Simulation summary

- Hf2PtAu (P21/m): PBEsol mean atomic volume 19 Å^3/atom
- rubidium lead tin selenide Rb2PbSn2Se4 (#12): PET-OMat-S (machine-learned potential) mean atomic volume 34 Å^3/atom
- Ta-Nb-W compound Ta4NbW (#123): PET-MAD-S 1.6 (machine-learned potential) mean atomic volume 18 Å^3/atom
- yttrium niobium vanadium selenide Y2NbVSe8 (#82): TM mean atomic volume 25 Å^3/atom
- ordered In0.25Al0.75P (#25): vdW-DF3-opt2 mean atomic volume 22 Å^3/atom
- cobalt magnesium silicide Co2MgSi (#71): PBEsol mean atomic volume 11 Å^3/atom
- Fe2Al (I41/amd): MEAM (force field) mean atomic volume 13 Å^3/atom
- ordered Sn0.4Ge0.6Se0.2Te0.8 (#44): r2SCAN mean atomic volume 29 Å^3/atom
- TaNb3Cr3 (P6mm): HSE06 mean atomic volume 15 Å^3/atom
- Hf3Zr3RuS (P1): PET-OMat-S (machine-learned potential) mean atomic volume 21 Å^3/atom
- ordered CdS0.2Te0.8 (#8): HSE06 mean atomic volume 33 Å^3/atom
- Ag-Ga-Sn compound Ag2Ga3Sn3 (#21): SevenNet-l3i5 (machine-learned potential) mean atomic volume 22 Å^3/atom
- potassium sodium lead oxide K2Na2PbO4 (#12): HSE06 mean atomic volume 17 Å^3/atom
- ordered Ba0.5Sr0.5MnF6 (#166): r2SCAN mean atomic volume 13 Å^3/atom
- Mg3RuPd2In2Ge (#38): r2SCAN mean atomic volume 18 Å^3/atom
- bismuth indium oxide BiInO3 (#62): MACE-MPA-0 (machine-learned potential) mean atomic volume 14 Å^3/atom [observed: volume 13.99 Å³/atom (diffraction)]
- CaInO2Cl (C2/m): HSE06 mean atomic volume 18 Å^3/atom
- TaSnSSe3 (#6): r2SCAN+D3(BJ) mean atomic volume 24 Å^3/atom
- titanium copper sulfide Ti3Cu3S8 (#166): HISS+SOC mean atomic volume 18 Å^3/atom
- Sr-Cu-Sn compound SrCu2Sn (#194): rev-vdW-DF2 mean atomic volume 23 Å^3/atom
- calcium iron carbide CaFe2C2 (#70): PET-OMat-S (machine-learned potential) mean atomic volume 11 Å^3/atom
- Ba-Ca-Au compound Ba2CaAu (#160): r2SCAN mean atomic volume 48 Å^3/atom
- LaNiGe2 (Pnma): PET-OMat-S (machine-learned potential) mean atomic volume 20 Å^3/atom
- Au-Sn compound AuSn (#123): r2SCAN mean atomic volume 22 Å^3/atom [observed: AuSn (P63/mmc): volume 22.35 Å³/atom (diffraction)]